First-principles data

CrVTiN$_3$ (P$\bar{3}$m1) / DFT (LDA) / formation energy: -1.40 eV/atom
Pb$_4$GeCSn$_2$ (P$\bar{4}$m2), 1/1 superlattice / DFT (LDA) / formation energy: 0.65 eV/atom
K2PtSeS (Pmmm), 1 + 1 superlattice / DFT (r2SCAN) (remark: doubtful: it includes the strain energy of another functional's geometry) / formation energy: -1.08 eV/atom
HfSTe, freestanding sheet / DFT (LDA) / formation energy: -1.20 eV/atom
Ni$_2$GeSi (Pmc2$_1$) / DFT (r2SCAN) (remark: doubtful: it includes the strain energy of another functional's geometry) / formation energy: -0.35 eV/atom
RuZrSn$_2$O$_6$ (R3m) / DFT (r2SCAN) (remark: doubtful: it includes the strain energy of another functional's geometry) / formation energy: -1.86 eV/atom
YBiSc2O6 (P-6m2), 2 + 2 superlattice / DFT-PBE / formation energy: -2.93 eV/atom
ReNb$_2$ (Fmmm) / DFT (LDA) (remark: doubtful: it includes the strain energy of another functional's geometry) / formation energy: -0.11 eV/atom
NbSe$_2$, freestanding sheet / DFT (r2SCAN) (remark: doubtful: it includes the strain energy of another functional's geometry) / formation energy: -0.97 eV/atom
AlCo$_2$Ti (P4/mmm) / DFT-PBE / formation energy: -0.54 eV/atom; vs measured: AlCo2Ti (Fm-3m): formation enthalpy = -220 kJ/mol (powder, 298 K, high-temperature direct synthesis calorimetry)
PtSSe, freestanding sheet / MACE-MPA-0 (machine-learned potential) (remark: doubtful: it includes the strain energy of another functional's geometry) / formation energy: -0.33 eV/atom
VHfO$_4$ (I$\bar{4}$m2) / DFT-PBEsol / formation energy: -2.96 eV/atom